First-principles data

DFT-r2SCAN run on CaF2-type nickel disilicide, (001) plane strained biaxially by +1% finished: density of states within about 0.2 eV of the Fermi level = 0.273 states/eV per atom, mean Fermi velocity = 6.646 10⁵ m/s, Drude plasma energy (mean over directions) = 5.340 eV, Drude plasma energy (in the basal plane) = 5.389 eV, Drude plasma energy (along c) = 5.240 eV, resistivity times mean free path, ρλ (mean over directions) = 14.07 10⁻¹⁶ Ω m²; vs lab value: unstrained NiSi2 (Fm-3m): plasma energy = 4.6 eV (Drude fit to optical constants)
DFT-PBEsol run on AgAuCu2 (P2/m) finished: volume = 14.3 Å³/atom
DFT-HSE06 run on AlCoZnZr (F-43m) finished: elastic constant C44 = 78.38 GPa, Poisson's ratio (Hill average) = 0.339, longitudinal speed of sound in a polycrystal = 5.662 km/s, transverse speed of sound in a polycrystal = 2.792 km/s, elastic Debye temperature = 381.4 K
PET-OMat-S (machine-learned potential) run on Cr2Ga (I4/mmm) finished: volume = 12.6 Å³/atom
DFT-r2SCAN run on δ-AuSn (P6_3/mmc), uniaxially strained by -1% along [0001] finished: density of states within about 0.2 eV of the Fermi level = 0.314 states/eV per atom, mean Fermi velocity = 12.09 10⁵ m/s
DFT-r2SCAN run on ordered Mo0.5W0.5Si2 (Cmmm), using the MoWGe4 cell parameters finished: mean distance to the nearest neighbour = 2.665 Å, mean distance from the Si site to its 10 nearest neighbours = 2.723 Å
DFT-PBEsol run on InCdSb (P63mc) finished: volume = 26.8 Å³/atom
DFT-PBEsol run on ordered FrRb3Te1.5Se0.5 (Fmm2) finished: formation energy = -0.98 eV/atom